GGA-PBE gives wurtzite indium antimonide a modulus of rigidity (Hill average) of 19.29 GPa, an E_Hill of 49.47 GPa, a second-order elastic constant C11 of 65.59 GPa, a second-order elastic constant C12 of 26.93 GPa, a second-order elastic constant C13 of 19.59 GPa and a second-order elastic constant C33 of 76.86 GPa. When InSb (F-43m) is measured, the shear modulus is 23 GPa (isotropic average). When InSb (zincblende, F-43m) is measured, the Young's modulus is 61.9 GPa (isotropic polycrystal average).
HSE gives beta-mercury sulfide (same cell size and shape as CdS) a calculated smallest valence-to-conduction band gap at the same k-point of 0.445 eV. In experiments on HgS (F-43m), the optical gap is 0.54 eV (film, absorption edge from transmission and reflection).
GGA-PBE gives a freestanding sheet of WSSe a VBM depth below vacuum of 5.33 eV.
rigid-ion Morse (force field) predicts that Mg₂TiSiO₆ [R3, #146] (-3.6% axial strain in the [0001] direction) has a volume of 9.7 A^3/atom.
GGA-PBE gives rutile titanium dioxide (+3% shear deformation between [001] and [100]) a hole conductivity effective mass (directional harmonic mean) of 3.534 m₀, an E(ε) − E(0) of 3.455 meV/atom and a σ_shear of 3.455 GPa. Measurements on unstrained TiO2 (anatase, I41/amd) find a hole mass of 0.8 m_e.
LDA predicts that Sn₅C₄Ge [R3m, #160] (at a pressure of 15 GPa) has a DOS near EF (about ±0.2 eV) of 0.133 states/eV per atom.
GFN1-xTB (tight binding) predicts that Ge₁₁C [Cm, #8] has a volume of 22.3 A^3/atom.
GGA-PBEsol predicts that Cu₃In₂AlO₆ [C2/m, #12] (+1.5% (010) biaxial strain) (remark: doubtful) has a hole conductivity effective mass (directional harmonic mean) of 1.291 m₀.
LDA gives MnPtIn [P6₃/mmc, #194] a DOS near EF (about ±0.2 eV) of 0.654 states/eV per atom, a spin polarisation in the vicinity of the Fermi level of -37.65 % and a highest spin moment of any atom of 3.675 μB.
GGA-PBE gives aluminum (Al) a total DOS at the Fermi energy of 0.396 states/eV per atom, an average electron speed at the Fermi level of 15.10 10⁵ m/s, a modulus of rigidity (Hill average) of 31.52 GPa, an E_Hill of 83.41 GPa, a second-order elastic constant C11 of 114.4 GPa and a second-order elastic constant C12 of 60.70 GPa. In experiments on it, the shear modulus is 25 GPa, the Young's modulus is 70.3 GPa (293 K), the C11 is 107 GPa (fcc, single crystal) and the C12 is 61.9 GPa (fcc, single crystal, extrapolated to 0 K).
RPBE predicts that ScAlN2 [Cm] (on the lattice of ScGaN2) has a me* of 0.36 m₀.
TPSS gives Y₃Si₆N₁₁ [P4bm, #100] a me* of 1.97 m₀.
LDA gives WMo₃S₄Te₄ [Pm, #6] (+1% (001) biaxial strain) a DOS near EF (about ±0.4 eV) of 0.367 states/eV per atom.
GGA-PBEsol predicts that Mg₂YPO₂ [I4/mmm, #139] has a DOS near EF (about ±0.2 eV) of 0.019 states/eV per atom.
GGA-PBE gives Se [C2/m] (at 4.5 GPa) an average electron speed at the Fermi level of 5.775 10⁵ m/s.
r2SCANh predicts that SnAsF [F4̄3m, #216] (at a pressure of 3 GPa) (remark: doubtful: the run may have ended in a false, metastable or unconverged electronic or spin state) has a calculated smallest valence-to-conduction band gap at the same k-point of 0.253 eV.
GGA-PBEsol gives GeSiS₄ [I4̄, #82] (-1% (001) biaxial strain) a me* of 0.73 m₀.
GGA-PBEsol predicts that B2 iron rhodium [Pm3̄m, #221] (-4.5% (001) biaxial strain) has a magnetic moment of 1.99 Bohr magnetons per atom. When unstrained FeRh (CsCl-type, Pm-3m) is measured, the saturation moment per atom is 1.85 μB (polycrystal, 52.0 at.% Rh; high-temperature ferromagnetic phase, extrapolated to 0 K, magnetization).
revTPSS gives PtCu3 [Pm-3m] (at 2.5 GPa) (remark: doubtful) a DOS near EF (about ±0.2 eV) of 0.457 states/eV per atom and an average electron speed at the Fermi level of 5.235 10⁵ m/s.
r2SCAN+rVV10 gives Cd2Zn2S3Se [P3m1] (+1% biaxial strain in the (0001) plane) a volume of 23.1 A^3/atom.
PBE+D3(BJ) predicts that WSnS₃Se [P3m1, #156] (-2% (0001) biaxial strain) has a DOS near EF (about ±0.2 eV) of 0.312 states/eV per atom, an E(ε) − E(0) of 9.527 meV/atom and a direction-averaged in-plane stress σip (positive for tension) of -2.708 GPa.
SevenNet-l3i5 (machine-learned potential) gives PbGe2SiO8 [P2] a wavenumber of the lowest-lying optical phonon at the Brillouin zone centre (negative if imaginary) of 116.8 cm^-1.
PET-OMat-S+D3(BJ) (machine-learned potential) gives tin tetrachloride (SnCl₄) [P2/c, #13] a volume of 27.3 A^3/atom.
SevenNet-l3i5 (machine-learned potential) predicts that tetragonal perovskite LiLaTi₂O₆ has a modulus of rigidity (Hill average) of 81.17 GPa, an E_Hill of 211.4 GPa, a second-order elastic constant C11 of 306.9 GPa, a second-order elastic constant C12 of 94.40 GPa, a second-order elastic constant C13 of 125.4 GPa and a second-order elastic constant C33 of 300.0 GPa.